crystal; space group; system; method; remark; result; lab value
potassium hydride; Fm-3m, cubic; -; PBE+D3; -; "mean electronic relative permittivity 2.737; long-wavelength refractive index (mean over directions) 1.654; birefringence (extraordinary less ordinary index) 0.000"; refractive index 1.453 (cubic, at 589 nm)
Zn3SeTe2; P-3m1, trigonal; -; DFT-r2SCAN; -; density of states within about 0.2 eV of the Fermi level 0.319 states/eV per atom; -
InAlS3; R32; -; MACE-MPA-0+D3(BJ) (machine-learned potential); -; volume 19.4 Å³/atom; -
Ga3AlP3As; R3m, rhombohedral; (11-20)-plane biaxial strain: -4.5%; DFT-PBEsol; -; mean electron effective mass 0.34 m_e; -
RbLaSn2O6; P4/mmm, tetragonal; -; MACE-MPA-0 (machine-learned potential); -; "elastic constant C44 77.31 GPa; Poisson's ratio (Hill average) 0.253; longitudinal speed of sound in a polycrystal 6.182 km/s; transverse speed of sound in a polycrystal 3.555 km/s; elastic Debye temperature 487.9 K"; -
aluminum arsenide; -; (001)-plane biaxial strain: -3%; DFT (LDA); -; "energy relative to the unstrained cell 14.81 meV/atom; mean in-plane stress, positive in tension -3.634 GPa"; -
CsLaNi4As4; C2/m, monoclinic; -; PW91; -; density of states within about 0.2 eV of the Fermi level 0.681 states/eV per atom; -
TiSnS4; -; sheet; DFT (LDA); -; "lattice constant a 3.453 Å; lattice constant b 6.160 Å; mean distance to the nearest neighbour 2.439 Å; height between the outermost atoms 2.890 Å"; -
K2Zn6O7; P42/mnm, tetragonal; (100)-plane biaxial strain: -0.75%; SevenNet-l3i5 (machine-learned potential); -; volume 13.6 Å³/atom; unstrained K2Zn6O7 (P42nm): volume 13.20 Å³/atom (diffraction)
C; Fd-3m; +2.4% biaxial strain in the (001) plane; LCBOP (force field); -; "energy relative to the unstrained cell 21.98 meV/atom; mean in-plane stress, positive in tension 24.40 GPa"; -
PbMg3S2Se2; Cmmm, orthorhombic; -; r2SCAN+D3(BJ); -; mean electron effective mass 0.33 m_e; -
CrAsS4; -; two-dimensional crystal, +0.75% equibiaxial in-plane strain; DFT-r2SCAN; not the ground state; electron affinity 5.53 eV; -
titanium orthosilicate; F-43m, cubic; at a pressure of 3 GPa; DFT-HSE06; -; theoretical smallest direct gap 6.335 eV; -
Si2CGe; Pmn21, orthorhombic; (001)-plane biaxial strain: +1.5%; DFT-PBEsol; -; "lattice constant a 3.348 Å; lattice constant b 6.495 Å; lattice constant c 5.547 Å; density 3.877 g/cm³; mean distance to the nearest neighbour 2.040 Å; shortest distance from C to its first shell of neighbours 1.936 Å"; -
ordered RuSi0.25Ge0.75; R3, rhombohedral; -; SevenNet-l3i5 (machine-learned potential); -; "shear modulus (Hill average) 48.45 GPa; Young's modulus (Hill average) 130.6 GPa; elastic constant C11 237.0 GPa; elastic constant C12 104.5 GPa; elastic constant C13 89.86 GPa; elastic constant C33 246.0 GPa"; -
ordered Hf0.25Ti0.75O2; Cm, monoclinic; at a pressure of 20 GPa; DFT-PBE; doubtful; mean electron effective mass 2.20 m_e; -
La2Sc2SnSi; I4mm, tetragonal; -; PET-OMAD-S (machine-learned potential); -; "shear modulus (Hill average) 24.59 GPa; Young's modulus (Hill average) 65.03 GPa; elastic constant C11 134.3 GPa; elastic constant C12 2.79 GPa; elastic constant C13 38.90 GPa; elastic constant C33 122.8 GPa"; -
LaLuAl2O6; I-42m, tetragonal; uniaxial [110] strain of -1%; MACE-MPA-0 (machine-learned potential); -; "energy relative to the unstrained cell 0.808 meV/atom; uniaxial stress, positive in tension -2.472 GPa"; -
ordered Zn0.5Hg0.5Te; P4/mmm, tetragonal; -; MACE-MPA-0 (machine-learned potential); -; formation energy -0.09 eV/atom; -
KLaIrO4; I4mm, tetragonal; (110)-plane biaxial strain: +1.5%; DFT-PBEsol; -; "lattice constant a 3.907 Å; lattice constant c 12.70 Å; density 7.440 g/cm³; mean distance to the nearest neighbour 2.124 Å; shortest distance from Ir to its first shell of neighbours 1.976 Å; longest distance from Ir to its first shell of neighbours 2.076 Å"; -
rock-salt rubidium fluoride; Fm-3m, cubic; -; SevenNet-0 (machine-learned potential); -; bulk modulus 25 GPa; bulk modulus 26.2 GPa (rocksalt, 293 K)
K2CoPdF6; P4/mmm; on the lattice of K2CoNiF6; WC; -; largest spin moment on one atom 2.483 μB; -
ordered Ga0.5Al1.5O3; R-3, rhombohedral; R-3 configuration, 12% heteroatomic pairs; MACE-MPA-0+D3(BJ) (machine-learned potential); -; energy relative to the R3 order 2.992 meV/atom; -
Ta3Ge2Si4; C2, monoclinic; uniaxial [100] strain of +2%; DFT-PBE; -; "density of states within about 0.2 eV of the Fermi level 0.369 states/eV per atom; energy relative to the unstrained cell 5.373 meV/atom; uniaxial stress, positive in tension 5.659 GPa"; -
Pt2ZnCoO4; P2/m; -; DFT (LDA); doubtful: the average over energy may be far from the value at the Fermi level itself, and can even change the other way; density of states within about 0.2 eV of the Fermi level 0.596 states/eV per atom; -
Sn4SSe3; Pm; at 6 GPa; rev-vdW-DF2; -; "lattice constant a 4.159 Å; lattice constant b 4.067 Å; lattice constant c 11.07 Å; density 6.593 g/cm³; mean distance to the nearest neighbour 2.695 Å; mean distance from the Sn site to its 5 nearest neighbours 2.879 Å"; -
tetragonal magnesium hydride; -; -; DFT (LDA); -; "elastic constant C33 140.4 GPa; elastic constant C44 38.33 GPa; Poisson's ratio (Hill average) 0.246; longitudinal speed of sound in a polycrystal 8.174 km/s; transverse speed of sound in a polycrystal 4.743 km/s; elastic Debye temperature 734.2 K"; -
MgHg3Ti2Se8; C2, monoclinic; -; DFT-PBE; -; hole mass (harmonic mean over directions) 1.140 m_e; -
AsSb3Se3Te3; -; two-dimensional crystal; DFT (LDA); doubtful; electron affinity 4.88 eV; -
anti-Ruddlesden-Popper Ca4Sb2O; I4/mmm; -1% biaxial strain in the (001) plane; PBE+D4; without LO-TO splitting; highest zone-center phonon frequency 359 cm-1; -
Rb5PH2; P4/mmm, tetragonal; -; PBE0; -; theoretical band gap 1.49 eV; -
SnZrSSe3; Pm, monoclinic; using the SnPtSSe3 cell parameters; PBE+D3(BJ); -; density of states within about 0.2 eV of the Fermi level 0.215 states/eV per atom; -